Computed values

According to PBEsol, the CdZnO2(100) surface in Pna21 (5.9 Å thick film) has a calculated band gap of 0.8 eV. At the PBEsol level, NiCo4 in I4/mmm shows a calculated band gap of 0.0 eV. According to HSE06, the ZnInPS(11-20) surface in R3m (12.0 Å thick film) has a calculated band gap of 2.3 eV. At the PBEsol level, the (101) surface of ThCuPO in P4/nmm (10.5 Å film) shows a calculated band gap of 0.0 eV. At the HSE06 level, Al4InAs2Sb3 in Cm shows a calculated band gap of 1.6 eV. At the HSE06 level, HgZnTe2 in P3m1 shows a calculated band gap of 0.8 eV. At the HSE06 level, PtPdTe2Se2 in Pc shows a calculated band gap of 0.0 eV. At the r2SCAN level, YDS (Y2Si2O7) in P43212 shows a calculated band gap of 5.8 eV. At the HSE06 level, mercury(II) selenide (HgSe) in Cm shows a calculated band gap of 0.0 eV. When HgSe (F-43m) is measured, the band gap is 0.0 eV (zero-gap material). At the HSE06 level, BiSbIn6S12 in Pm (remark: doubtful: the step to a band edge, which was taken from another method's bands, may not hold here) shows a calculated band gap of 2.2 eV. According to vdW-DF2, the (100) surface of Zn5STe4 in Imm2 (6.3 Å film) has a calculated band gap of 1.6 eV. According to r2SCAN, a nanosheet of ZnAs2F12 in P-1 (2-layer) has a calculated band gap of 5.2 eV. At the TPSSh level, cadmium germanium diphosphide chalcopyrite shows a calculated band gap of 1.6 eV. Experimentally, it has a band gap of 1.8 eV. At the LDA level, the (110) surface of Cu2HgGeSe2Te2 in Fmm2 (8.9 Å film) shows a calculated band gap of 0.0 eV. At the r2SCAN level, the Ca3InN3(001) surface in Cmcm (10.0 Å thick film) shows a calculated band gap of 0.6 eV. At the mBEEF level, the (11-20) surface of BaMgAuZn in R3m (9.4 Å film) shows a calculated band gap of 0.0 eV. At the PBEsol level, the (100) surface of Sc2Ru3Al in Cmmm (6.5 Å film) shows a calculated band gap of 0.0 eV. According to HSE06, YScNb3C4 in Cm has a calculated band gap of 0.0 eV. At the HSE06 level, the Nb5Te(010) surface in Cmmm (13.7 Å thick film) shows a calculated band gap of 0.0 eV. According to HSE06, Ca2Cu2Ga in C2/c has a calculated band gap of 0.0 eV. According to HSE06, the InGaS2Se(010) surface in Cm (5.7 Å thick film) has a calculated band gap of 2.7 eV. At the HSEsol level, the chalcopyrite zinc germanium dinitride(110) surface (8.0 Å thick film) shows a calculated band gap of 2.6 eV. Experiment gives bulk ZnGeN2 (Pna21) a band gap of 3.2 eV (powder, diffuse reflectance at room temperature). At the r2SCAN level, Si2GeO6 in C222 shows a calculated band gap of 5.4 eV. At the r2SCAN level, the AgGeSiP3(010) surface in Cm (3.8 Å thick film) shows a calculated band gap of 1.0 eV. According to HSE06, the (110) surface of Ca2PtPd in Fm-3m (4.9 Å film) has a calculated band gap of 0.0 eV. According to PBEsol, the RuFeSi(100) surface in Cmcm (7.6 Å thick film) has a calculated band gap of 0.0 eV. According to HSE03, MgNi3F8 in R-3m has a calculated band gap of 5.7 eV. At the HSE06 level, the La2RuIr3(10-10) surface in P63/mmc (9.4 Å thick film) shows a calculated band gap of 0.0 eV. According to HSE06, a (11-20) film of KTl (about 11 Å thick, with Hg for the outermost Tl) has a calculated band gap of 0.0 eV. According to HSE06, CaFe3O4 in Pm-3m (remark: doubtful) has a calculated band gap of 1.5 eV. According to HSE06+D3, a sheet of WMoS3Se in Pmn21 (1 layer) has a calculated band gap of 2.3 eV. According to HSE06, Ba2Sr2Ca3 in P-1 has a calculated band gap of 0.0 eV.